{"compound": "ordered Mg0.5Zn0.5O", "space_group": "No. 141", "method": "HSE06@PBE", "calculated bandgap [eV]": 3.8, "measured": "Mg0.5Zn0.5O (alloy, P63mc): band gap = 4.5 eV (film)"}
{"compound": "CdMg2S2Se", "space_group": "No. 160", "system": "at 8 GPa", "method": "GW (G₀W₀@r2SCAN)", "calculated bandgap [eV]": 3.3}